Calculated properties

Task: estimate the GGA-PBEsol result for Ti5WC3 in Cm (+2.25% shear strain between [010] and [100]).
Answer: ⟨dNN⟩ 2.073 Å, minimum distance from C to its nearest neighbors 2.046 Å and d_max from C to its first coordination shell 2.129 Å

Task: estimate the RPBE result for Ga₂Sc₂YN₅ in R3̄m, rhombohedral.
Answer: theoretical minimum direct band gap 1.626 eV

Task: estimate the SevenNet-0 (machine-learned potential) result for NbZrSr₂O₆ in C2/m, monoclinic.
Answer: formation enthalpy -3.00 eV atom⁻¹

Task: estimate the r²SCAN result for CoRh in R3̄m, rhombohedral.
Answer: magnetic moment 1.43 μB/atom

Q: What does GW (G₀W₀@PBEsol) give for 4H-CdI₂?
A: The theoretical VBM–CBM gap is 3.28 eV.
Experimentally, it has a band gap of 3.2 eV (an indirect gap, at an unstated temperature, by optical absorption, on a single crystal).

Task: estimate the rigid-ion Morse (force field) result for TiZrBa₂O₆ in Pmm2, orthorhombic (-2% biaxial strain in the (001) plane) (remark: doubtful).
Answer: cell volume per atom 13.5 Å³/atom

Q: What does Stillinger-Weber (force field) give for Hg2STe in P3m1?
A: The elastic constant C44 is 16.16 GPa, the Poisson's ratio (Hill) is 0.357, the longitudinal acoustic velocity (polycrystalline average) is 2.994 km s⁻¹, the polycrystalline shear wave velocity is 1.413 km s⁻¹ and the Debye temperature from elastic wave velocities is 154.1 K.

Task: estimate the DFT-LDA result for O3-NiO₂ (+1.2% biaxial strain in the (0001) plane).
Answer: CBM effective mass 0.94 mₑ

Task: estimate the PET-OMAD-S (machine-learned potential) result for hexagonal LaCl₃ (at 2 GPa).
Answer: cell volume per atom 25.6 Å³/atom

Q: What does GGA-PBE give for Sn₂NiCu₄Ag in Amm2, orthorhombic (remark: doubtful: it includes the strain energy of another functional's geometry)?
A: The formation enthalpy is 0.04 eV atom⁻¹.

Task: estimate the SevenNet-l3i5 (machine-learned potential) result for ordered W₀.₅Mo₀.₅O₃ in Cmm2, orthorhombic (+1.5% uniaxial strain along [010], other dimensions held).
Answer: energy relative to the unstrained structure 1.984 meV per atom and σ (uniaxial, tension positive) 2.828 GPa

Q: What does GGA-PBEsol give for ordered Mg₀.₇₅Zn₀.₂₅O in Pm3̄m, cubic (-1.2% uniaxial strain along [111])?
A: The energy relative to the unstrained structure is 1.384 meV per atom and the σ (uniaxial, tension positive) is -3.670 GPa.